Computed values

1. lanthanum orthoantimonate (C2/c): DFT (r2SCAN) (remark: without LO-TO splitting) top zone-centre optical mode 715 1/cm
2. molybdenum triiodide (P6₃/mcm): r2SCAN+U+rVV10 (remark: without LO-TO splitting) top zone-centre optical mode 209 1/cm
3. rhombohedral antimony selenide (R3̄m): r2SCAN+rVV10 (remark: without LO-TO splitting) top zone-centre optical mode 210 1/cm; vs experimental value: Sb2Se3 (orthorhombic Pbnm, Pnma): highest zone-centre phonon = 213.3 cm⁻¹ (single crystal, Raman spectroscopy)
4. iron(II) niobate (P4₂/mnm): r2SCAN+U (remark: has imaginary modes; without LO-TO splitting) top zone-centre optical mode 858 1/cm
5. Sc₄Ge₂O (I4/mmm): DFT (r2SCAN) (remark: without LO-TO splitting) top zone-centre optical mode 580 1/cm
6. PbSbF₇ (P1̄): r2SCAN+rVV10 (remark: without LO-TO splitting) top zone-centre optical mode 652 1/cm
7. brownmillerite dicalcium ferrite: r2SCAN+U (remark: without LO-TO splitting) top zone-centre optical mode 734 1/cm
8. GdOBr (P4/nmm): r2SCAN+rVV10 (remark: without LO-TO splitting) top zone-centre optical mode 516 1/cm
9. MnGeO (P1): DFT (r2SCAN) (remark: has imaginary modes; without LO-TO splitting) top zone-centre optical mode 482 1/cm
10. C₃H₈ON₂ (Fdd2): r2SCAN+rVV10 (remark: without LO-TO splitting) top zone-centre optical mode 3429 1/cm
11. MgSb2O6 (P42/mnm): DFT (r2SCAN) (remark: without LO-TO splitting) top zone-centre optical mode 799 1/cm
12. magnesium telluride (P6₃/m): r2SCAN+rVV10 (remark: without LO-TO splitting) top zone-centre optical mode 303 1/cm
13. Ba2HfSeS3 (Immm): r2SCAN+rVV10 (remark: without LO-TO splitting) top zone-centre optical mode 355 1/cm
14. Li₇UO₆ (R3): r2SCAN+U (remark: without LO-TO splitting) top zone-centre optical mode 702 1/cm
15. Ag₂CdSnSe₂S₂ (Fmm2): r2SCAN+rVV10 (remark: without LO-TO splitting) top zone-centre optical mode 324 1/cm
16. K3CdNi2F9 (P-3m1): r2SCAN+U (remark: has imaginary modes; without LO-TO splitting) top zone-centre optical mode 550 1/cm
17. Ba3Y2O6 (I4/mmm): DFT (r2SCAN) (remark: without LO-TO splitting) top zone-centre optical mode 572 1/cm
18. VO2(B) (C2/m): r2SCAN+U (remark: has imaginary modes; without LO-TO splitting) top zone-centre optical mode 913 1/cm; vs experimental value: VO2 (low-temperature phase, P21/c): highest zone-centre phonon = 710 cm⁻¹ (infrared-active, E perpendicular to a_m, infrared spectroscopy)
19. Ca₂Cu₃O₅ (Immm): DFT (r2SCAN) (remark: has imaginary modes; without LO-TO splitting) top zone-centre optical mode 621 1/cm
20. Ba3SrSi2O8 (P-3m1): DFT (r2SCAN) (remark: has imaginary modes; without LO-TO splitting) top zone-centre optical mode 974 1/cm
21. ZnNiCoF₆ (P3̄1c): r2SCAN+U (remark: without LO-TO splitting) top zone-centre optical mode 500 1/cm
22. SrNiCoF₆ (P3̄1c): r2SCAN+U (remark: without LO-TO splitting) top zone-centre optical mode 478 1/cm
23. LuYO₂(O₂) (Cm): DFT (r2SCAN) (remark: without LO-TO splitting) top zone-centre optical mode 909 1/cm
24. tetragonal BaC2 (I4/mmm): DFT (r2SCAN) (remark: without LO-TO splitting) top zone-centre optical mode 1892 1/cm; vs experimental value: highest zone-centre phonon = 1831 cm⁻¹ (powder, Raman)
25. Ba₄InTaO₈ (Cmmm): DFT (r2SCAN) (remark: without LO-TO splitting) top zone-centre optical mode 790 1/cm
26. PrPtAl (Pnma): DFT (r2SCAN) (remark: without LO-TO splitting) top zone-centre optical mode 268 1/cm
27. Ba₃InRhO₆ (R3̄c): DFT (r2SCAN) (remark: without LO-TO splitting) top zone-centre optical mode 546 1/cm
28. Ba4Nb2O9 (P63/m): DFT (r2SCAN) (remark: without LO-TO splitting) top zone-centre optical mode 793 1/cm
29. YAgF₄ (P4/mmm): DFT (r2SCAN) (remark: without LO-TO splitting) top zone-centre optical mode 420 1/cm
30. antifluorite rubidium selenide (Fm3̄m): r2SCAN+rVV10 (remark: without LO-TO splitting) top zone-centre optical mode 106 1/cm
31. Ge3O4 (Pbam): DFT (r2SCAN) (remark: without LO-TO splitting) top zone-centre optical mode 700 1/cm
32. CaGeF (R3̄m): DFT (r2SCAN) (remark: without LO-TO splitting) top zone-centre optical mode 313 1/cm